Computed values

GFN1-xTB (tight binding) gives SnC2Si9 [P3] (-2% biaxial strain in the (0001) plane) an atomic volume of 17.7 Å3/atom.
HSE06@PBE predicts that monoclinic Na2HPO4 [No. 4] (+1% uniaxial strain parallel to [010]) has a calculated electronic band gap of 6.80 eV.
DFT-PBE predicts that monoclinic Mg5CuO6 [No. 12] has an avg. NN distance at the Cu site (6 neighbors) of 2.167 angstrom.
DFT (LDA) predicts that NiAs-type CrSb (at a pressure of 5 GPa) has an atomic volume of 17.7 Å3/atom. Measurements on CrSb (P63/mmc) at ambient pressure find a volume of 19.88 Å³/atom (diffraction).
HSE06@PBE predicts that zinc-blende GaAs [F-43m] (+2% uniaxial strain along [111], other dimensions held) has a calculated direct gap Eg,dir of 1.025 eV. Experiment gives unstrained GaAs (F-43m) a band gap of 1.42 eV (300 K, bulk).
DFT-PBE gives orthorhombic SrTiO3 [No. 38] ((010) biaxial strain, ε = -1%) a total energy per atom referenced to zero strain of 2.726 meV atom⁻¹ and a mean in-plane stress σ∥ (positive = tensile) of -3.361 GPa.
r²SCAN+D3(BJ) predicts that SiO2 [Fd-3m] has a calculated electronic band gap of 6.05 eV. In experiments on SiO2 (amorphous), the band gap is 9.3 eV (photoconductivity).
DFT (LDA) gives trigonal Mg2Cd3Zn3O8 [No. 156] (ε = +2.4% along [0001], all other strain components zero) a calculated electronic band gap of 0.31 eV.
MACE-MPA-0 (machine-learned potential) predicts that orthorhombic BaSrHf2O6 [No. 38] has an atomic volume of 14.5 Å3/atom.
PBE+U predicts that trigonal KNaMnF6 [No. 150] has a cell parameter a of 9.461 angstrom and a c-axis lattice parameter of 5.761 angstrom.
DFT (LDA) predicts that WVN2 [P3m1] (+1.8% shear strain between [1-100] and [11-20]) has an average nearest-neighbor distance of 1.873 angstrom, a distance from tungsten to the closest atom in its first coordination shell of 1.956 angstrom and a maximum distance from W to its first-shell neighbors of 2.078 angstrom.
DFT-PBE gives hexagonal BaPbP [No. 187] (keeping the SrPbP lattice) an average nearest-neighbor distance of 3.066 angstrom and an avg. NN distance at the Ba site (12 neighbors) of 3.559 angstrom.
HSE06@PBE predicts that trigonal InGa3Al2As6 [No. 156] has a calculated direct gap Eg,dir of 1.035 eV.
HSEsol gives cubic Li3NbS4 [No. 215] a calculated electronic band gap of 3.76 eV.
PBEsol+U predicts that cubic BaCaZr2O6 [No. 225] (remark: without LO-TO splitting) has a highest phonon wavenumber at q = 0 (without LO–TO splitting) of 838 cm⁻¹.
SevenNet-l3i5 (machine-learned potential) predicts that cubic W6FeNi [No. 200] has a heat of formation of 0.16 eV/atom.